In the lab, In (I4/mmm) shows a volume of 26.02 Å³/atom (diffraction).
Q: What does PBEsol give for In (Pm-3m)?
A: The volume is 27.5 Å³/atom.

Q: What does rev-vdW-DF2 give for Zn3H4O5 (P-3m1)?
A: The volume is 8.6 Å³/atom.

Q: What does r2SCAN give for ordered ScIn0.5Ga0.5O3 (R3) (+1.5% (0001) biaxial strain)?
A: The volume is 11.7 Å³/atom.

Q: What does PBE give for In3CoHo8 (P63mc)?
A: The volume is 26.8 Å³/atom.

Task: estimate the r2SCAN result for ordered ZnSe0.2Te0.8 (Imm2).
Answer: volume 27.3 Å³/atom

Task: estimate the PET-MAD-S 1.6 (machine-learned potential) result for HfZrN2 (P-6m2) (P-6m2 order with 50% unlike pairs).
Answer: volume 11.8 Å³/atom

Task: estimate the MACE-MPA-0 (machine-learned potential) result for ordered Ge0.5Si0.5O2 (I-4m2).
Answer: volume 9.8 Å³/atom

Q: What does PET-OMat-S (machine-learned potential) give for Co2RhRu (C2/m) (-1% (100) biaxial strain)?
A: The volume is 12.3 Å³/atom.

In experiments on VLuO4 (I41/amd), the volume is 12.80 Å³/atom (298 K, diffraction).
Task: estimate the PBEsol result for scheelite VLuO4.
Answer: volume 11.2 Å³/atom

Task: estimate the MACE-MPA-0 (machine-learned potential) result for Mn2ZrTiO6 (R3) (+2.4% biaxial strain in the (0001) plane) (remark: not the ground state).
Answer: volume 12.5 Å³/atom

Q: What does PBE give for Ti2LaKO6 (I-42m) (+1.6% (001) biaxial strain)?
A: The volume is 12.4 Å³/atom.

Task: estimate the PBE result for Sc3AlO6 (R3).
Answer: volume 11.0 Å³/atom

Measurements on MnO2 (P42/mnm) find a volume of 9.26 Å³/atom (diffraction).
Q: What does PBE+D3(BJ) give for MnO2 (Pnnm) (remark: not the ground state)?
A: The volume is 9.4 Å³/atom.

Q: What does MACE-MPA-0 (machine-learned potential) give for GeSb2Te4 (R-3m) (-0.5% (0001) biaxial strain)?
A: The volume is 30.3 Å³/atom.

Q: What does PET-OMat-S (machine-learned potential) give for NiCdAg3Se4 (P-43m) (uniaxial strain ε = +0.5% along [001])?
A: The volume is 25.3 Å³/atom.

Experimentally, Ni2CuSn (Fm-3m) at ambient pressure has a volume of 13.05 Å³/atom (diffraction).
Q: What does PBE give for Ni2CuSn (F-43m) (at 6 GPa)?
A: The volume is 13.0 Å³/atom.

Task: estimate the PET-OMat-S+D3(BJ) (machine-learned potential) result for Al3Ga3As2PSb3 (P31m) (P31m chemical order, 33% hetero-pairs).
Answer: volume 25.2 Å³/atom

Task: estimate the PET-OMAD-S (machine-learned potential) result for MoW5N6 (P3m1).
Answer: volume 11.5 Å³/atom

Q: What does RPBE give for CuAgWTi (P4mm)?
A: The volume is 16.1 Å³/atom.

Task: estimate the PET-OMAD-S (machine-learned potential) result for CdZnTe2 (R-3m).
Answer: volume 24.7 Å³/atom

Q: What does r2SCAN give for Ti3SrPb2O9 (Amm2)?
A: The volume is 12.4 Å³/atom.

Q: What does optB86b-vdW give for CsRb (P4/mmm) (-2.4% biaxial strain in the (001) plane) (remark: doubtful: it relaxed to a cell whose proportions differ from the given one's by over 8%)?
A: The volume is 93.1 Å³/atom.

Task: estimate the PET-OMat-S (machine-learned potential) result for FeAgOSe (R3m).
Answer: volume 16.0 Å³/atom

Experimentally, GaInO3 (P63/mmc) has a volume of 11.42 Å³/atom (diffraction).
Q: What does rSCAN give for GaInO3 (P63/mmc)?
A: The volume is 11.6 Å³/atom.